CaSO4 (space group F-43m)
functional: PBE+D3(BJ)
volume: 25.5 Å³/atom
observed: CaSO4 (Cmcm): volume 12.73 Å³/atom (diffraction)

zinc-blende ZnTe, -0.8% equibiaxial strain in (001)
functional: PET-OMAD-S (machine-learned potential)
volume: 27.8 Å³/atom
observed: unstrained ZnTe (F-43m): volume 28.22 Å³/atom (diffraction)

tetragonal SrSi2, uniaxial [001] strain of +1.2%
functional: PBEsol
volume: 22.2 Å³/atom
observed: unstrained SrSi2 (I41/amd): volume 22.63 Å³/atom (diffraction)

B1 AlN
functional: PET-OMAD-S (machine-learned potential)
volume: 8.3 Å³/atom
observed: AlN (P63mc): volume 10.43 Å³/atom (diffraction)

Ti3Nb2VN6 (space group Amm2, orthorhombic), +1.5% equibiaxial strain in (001)
functional: PET-OMat-S (machine-learned potential)
volume: 10.1 Å³/atom

PtPd2Ni3Si3 (space group Amm2, orthorhombic)
functional: PET-OMAD-S (machine-learned potential)
volume: 12.4 Å³/atom

SnSi4C5 (space group R3m), at 6 GPa
functional: PET-MAD-S 1.6 (machine-learned potential)
volume: 11.2 Å³/atom

alpha-Pt2Si, -1% equibiaxial strain in (001)
functional: PBE
volume: 15.7 Å³/atom
observed: unstrained Pt2Si (I4/mmm): volume 15.49 Å³/atom (diffraction)